{"compound": "GeBi2Te4", "space_group": "R-3m", "system": "sheet, 1 layer", "observed": "bulk GeBi2Te4 (trigonal, R-3m): band gap = 0.19 eV", "method": "HSEsol", "theoretical smallest direct gap [eV]": 1.414}
{"compound": "Ga2AlAs3", "space_group": "I-4m2", "system": "(100) surface, 4.1 Å film", "method": "DFT-PBE", "theoretical smallest direct gap [eV]": 1.612}
{"compound": "ordered Mg₀.₇₅Zn₀.₂₅O", "space_group": "P3m1", "system": "(112̄0) facet, 4.8 Å thick film", "method": "PBE0@PBE", "theoretical smallest direct gap [eV]": 4.820}
{"compound": "rock-salt lead telluride", "space_group": "Fm3̄m", "system": "(001) facet, 9.7 Å thick film", "observed": "bulk PbTe (rocksalt, Fm-3m): smallest direct gap = 0.32 eV (300 K)", "method": "hybrid DFT (HSE06)", "theoretical smallest direct gap [eV]": 1.200}
{"compound": "Sb2S3", "space_group": "C2/m", "system": "sheet, 1 layer", "observed": "bulk Sb2S3 (Pnma): smallest direct gap = 1.72 eV (single crystal, optical absorption)", "method": "DFT (LDA)", "theoretical smallest direct gap [eV]": 1.304}
{"compound": "Bi3SbTe6", "space_group": "Pm", "system": "sheet, 2 layers", "method": "HSE06@PBE", "theoretical smallest direct gap [eV]": 0.804}
{"compound": "SnPbO₂", "space_group": "P4/nmm", "system": "2D sheet, 2 monolayers", "method": "HSE06@PBE", "theoretical smallest direct gap [eV]": 3.117}
{"compound": "ordered Ga₀.₅Al₀.₅As", "space_group": "P3m1", "system": "(112̄0) facet, 8.1 Å thick film", "method": "DFT-PBEsol", "theoretical smallest direct gap [eV]": 1.733}
{"compound": "ferruccite (sodium tetrafluoroborate)", "space_group": "Cmcm", "system": "(001) facet, 6.9 Å thick film", "method": "HSE06@PBE", "theoretical smallest direct gap [eV]": 10.24}
{"compound": "Bi2ScSbSe2Te4", "space_group": "Pm", "system": "sheet, 2 layers", "method": "hybrid DFT (HSE06)", "theoretical smallest direct gap [eV]": 1.432}
{"compound": "GeSi₃C₃Sn", "space_group": "R3m", "system": "(112̄0) facet, 6.7 Å thick film", "method": "DFT (r2SCAN)", "theoretical smallest direct gap [eV]": 0.614}
{"compound": "ordered Sn₀.₅Ge₀.₅S₀.₅Se₀.₅", "space_group": "Pmc2₁", "system": "2D sheet, 3 monolayers", "method": "DFT-PBE", "theoretical smallest direct gap [eV]": 1.029}
{"compound": "ordered In₀.₂₅Ga₀.₇₅As₀.₇₅Sb₀.₂₅", "space_group": "Cm", "system": "(010) facet, 10.4 Å thick film", "method": "HSE06+D3(BJ)-ATM", "theoretical smallest direct gap [eV]": 1.366}
{"compound": "Ga₅NP₃As", "space_group": "Imm2", "system": "(100) facet, 7.5 Å thick film", "method": "r2SCAN0", "theoretical smallest direct gap [eV]": 2.147}
{"compound": "β-tellurium dioxide", "observed": "optical gap = 3.7 eV (optical absorption)", "method": "PBEsol+D3(BJ)", "theoretical smallest direct gap [eV]": 1.919}
{"compound": "wurtzite indium phosphide", "space_group": "P6₃mc", "system": "(112̄0) facet, 6.3 Å thick film", "observed": "InP (P63mc): band gap = 1.42 eV (nanostructure, 300 K, photoluminescence)", "method": "DFT-PBE", "theoretical smallest direct gap [eV]": 1.466}
{"compound": "CuPt-ordered InGaP2", "space_group": "R3m", "observed": "band gap = 1.8 eV (CuPt-ordered, 298 K, spontaneously ordered sample, approximate value)", "method": "GLLB-SC", "theoretical smallest direct gap [eV]": 1.484}
{"compound": "gallium arsenide", "system": "(110)-oriented slab, approximately 10 Å thick", "method": "rev-vdW-DF2", "theoretical smallest direct gap [eV]": 0.931}
{"compound": "β-gallium oxide", "system": "(100) facet, 18.2 Å thick film", "observed": "bulk Ga2O3 (β, C2/m): smallest direct gap = 4.9 eV (ARPES)", "method": "PBE0@PBE", "theoretical smallest direct gap [eV]": 4.408}
{"compound": "Ruddlesden-Popper Ba₂ZrO₄", "system": "(001) facet, 13.4 Å thick film", "method": "DFT-PBEsol", "theoretical smallest direct gap [eV]": 3.088}
{"compound": "wurtzite InAs", "space_group": "P63mc", "system": "(10-10) surface, 7.4 Å film", "observed": "InAs (wurtzite, P63mc): band gap = 0.48 eV (nanostructure, 10 K, polarized photocurrent spectroscopy)", "method": "DFT (r2SCAN)", "theoretical smallest direct gap [eV]": 1.126}
{"compound": "moganite (silica)", "space_group": "C2/c", "system": "(001) facet, 3.4 Å thick film", "observed": "bulk SiO2 (P42/mnm): optical gap = 8.75 eV (single crystal, 290 K, optical absorption threshold)", "method": "AM05", "theoretical smallest direct gap [eV]": 4.984}
{"compound": "anatase-type zirconia", "space_group": "I4₁/amd", "system": "(001) facet, 5.3 Å thick film", "observed": "bulk ZrO2 (monoclinic, P21/c): smallest direct gap = 5.3 eV (electron energy loss spectroscopy)", "method": "HSE06@PBE", "theoretical smallest direct gap [eV]": 5.740}
{"compound": "ordered In₀.₅Ga₀.₂₅Al₀.₂₅N", "space_group": "P3m1", "system": "(112̄0) facet, 6.7 Å thick film", "method": "DFT-PBE", "theoretical smallest direct gap [eV]": 0.983}